With DFT-HSE06, we obtain for ScPO4 in P3121 (at 15 GPa) a computed energy gap of 5.40 eV. Experiment gives ScPO4 (I41/amd) at ambient pressure an optical gap of 7.5 eV (powder, exciton peak in VUV luminescence excitation spectrum).
With DFT-r2SCAN, we obtain for the tin lead hafnium oxide SnPbHf₂O₆ in Amm2 an average volume per atom of 14.2 Å³ per atom.
With DFT (LDA), we obtain for Sn₂SSe₃ in P6̄m2 (remark: doubtful) a DOS near EF (about ±0.4 eV) of 0.408 states/eV per atom.
With DFT-r2SCAN, we obtain for Ru8SiGe3 in P-6m2 (on the lattice of Co8SiGe3) (remark: doubtful: the average over energy may be far from the value at the Fermi level itself, and can even change the other way) a DOS near EF (about ±0.4 eV) of 0.947 states/eV per atom.
Calculations on an ultrathin sheet of tin oxide SnO (εxx = +4.8%, other strain components zero, x ∥ shortest lattice vector) with HSEsol yield an electron affinity (EA) of 2.35 eV.
With DFT-PBE, we obtain for CaCdGeP₂ in P6₃mc (+1% [112̄0] uniaxial strain) an average volume per atom of 24.3 Å³ per atom.
With MS2, we obtain for the cesium lanthanum bromide Cs₃LaBr₆ in Fm3̄m (constrained to the Cs₃YBr₆ lattice) an effective mass of electrons of 0.44 m₀.
With DFT-PBEsol, we obtain for the aluminum gallium telluride Al₃GaTe₄ in I422 (pressurized to 3 GPa) an average volume per atom of 24.2 Å³ per atom.
Calculations on the barium titanium tin oxide Ba₂TiSnO₆ in P4/mmm with DFT-PBE yield a formation energy of -2.62 eV/atom.
Calculations on rutile-type IrO₂ (-4.5% [001] uniaxial strain) with DFT (LDA) yield a computed energy gap of 0.00 eV. Experiment gives unstrained IrO2 (rutile, P42/mnm) a band gap of 0 eV (metallic, no gap).
Calculations on hcp Al in P63/mmc with EAM (force field) yield an average volume per atom of 17.0 Å³ per atom. Experiment gives Al (Fm-3m) a volume of 16.60 Å³/atom (diffraction).
Calculations on Li₂TaAsO₆ in R3̄ (constrained to the Li₂TaNbO₆ lattice) with r2SCANh yield a computed minimum direct band gap of 3.572 eV.
Calculations on hexagonal perovskite RbNiCl₃ (+2% [0001] uniaxial strain) with PBE0 yield a computed energy gap of 4.77 eV.
With MACE-MPA-0 (machine-learned potential), we obtain for La7Pd3 in P63mc a formation energy of -0.53 eV/atom.
With DFT-PBEsol, we obtain for intermetallic ScPd₃ in Pm3̄m (constrained to the ScAl₃ lattice) a K0 of 101 GPa.
With DFT-PBE, we obtain for hexagonal BaCl₂ a computed minimum direct band gap of 4.835 eV.